Simulation summary

Crystal & Symmetry & expt. & Method & Result \\
\hline
rhombohedral bismuth ferrite & - & - & PBE+U & ε_inf 8.05; lowest zone-centre optical mode frequency 79 cm⁻¹; highest optical phonon frequency for q → 0 including the nonanalytic term 595 cm⁻¹ \\
KMgPO4 (potassium magnesium phosphate) & Pna21 & - & r2SCAN meta-GGA & ε_inf 2.29 \\
1T'''-MoS2 & P31m & MoS2 (P63/mmc): electronic permittivity = 6.2 (single crystal, along c, oscillator fit to polarized infrared reflectance) & r2SCAN meta-GGA & ε_inf 16.55 \\
AuBiO2 & C2/m & - & r2SCAN meta-GGA & ε_inf 6.90; lowest zone-centre optical mode frequency -29 cm⁻¹; highest optical phonon frequency for q → 0 including the nonanalytic term 649 cm⁻¹ \\
La2CaO4 & Fd-3m & - & r2SCAN meta-GGA & ε_inf 3.62; lowest zone-centre optical mode frequency 47 cm⁻¹; highest optical phonon frequency for q → 0 including the nonanalytic term 516 cm⁻¹ \\
PdK2P2 & Cmcm & - & r2SCAN meta-GGA & ε_inf 6.85 \\
HfClF3 & Cmcm & - & r2SCAN meta-GGA & ε_inf 2.65 \\
BeMgBr4 & Cmcm & - & r2SCAN meta-GGA & ε_inf 3.36; lowest optic-mode frequency ω_opt,min 57 cm⁻¹; highest optical phonon frequency for q → 0 including the nonanalytic term 617 cm⁻¹; total bandwidth of hyperbolic dispersion 263 cm⁻¹ \\
MoO3·H2O & Cmc21 & - & r2SCAN meta-GGA & ε_inf 4.28 \\
TiZnHo2O6 & P21/c & - & DFT (PBEsol) & ε_inf 5.41; lowest zone-centre optical mode frequency 44 cm⁻¹; highest optical phonon frequency for q → 0 including the nonanalytic term 706 cm⁻¹; average frequency of the IR-active modes 103 cm⁻¹ \\
TiHg2Te4 & I-4 & - & r2SCAN meta-GGA & ε_inf 13.33 \\
LuOCl (lutetium oxychloride) & P4/nmm & - & r2SCAN meta-GGA & ε_inf 3.78; lowest zone-centre optical mode frequency 77 cm⁻¹; highest optical phonon frequency for q → 0 including the nonanalytic term 608 cm⁻¹; smallest principal static dielectric constant 6.76 \\
Ti7Ho2Ba7O24 & R3 & - & r2SCAN meta-GGA & ε_inf 4.94; lowest zone-centre optical mode frequency -60 cm⁻¹; highest optical phonon frequency for q → 0 including the nonanalytic term 809 cm⁻¹ \\
AgIO3 (silver iodate) & Pbca & - & r2SCAN meta-GGA & ε_inf 4.72 \\
Pd3Tl2Se4 & Fmmm & - & r2SCAN meta-GGA & ε_inf 14.74 \\
NiGa2Se4 & I4/m & - & r2SCAN meta-GGA & ε_inf 9.13 \\